First-principles data

Cu2ZnGeTe4 in I-4 (-1.6% biaxial strain in the (001) plane) was studied in MACE-MPA-0 (machine-learned potential), where its volume equals 28 Å³/atom. YAl5N6 in P3m1 was studied in DFT (PBEsol), where its volume equals 12 Å³/atom. orthorhombic Pd3TaTi2Ge3 in Amm2 ((100)-plane biaxial strain: -1.5%) was studied in DFT (PBE), where its volume equals 16 Å³/atom. Within r2SCAN meta-GGA, monoclinic TaPO5 in C2/c ((100)-plane biaxial strain: -2.4%) is found to have a volume of 12 Å³/atom. In experiments on unstrained TaPO5 (P21/c), the volume is 14.08 Å³/atom (diffraction).